A-site-ordered perovskite SmCu3Fe4O12: calculated and measured properties

Volume: calculated: r²SCAN+U 10.07 Å³/atom; DFT-r2SCAN 9.73 Å³/atom | experiment: 10.03 Å³/atom (100 K, diffraction)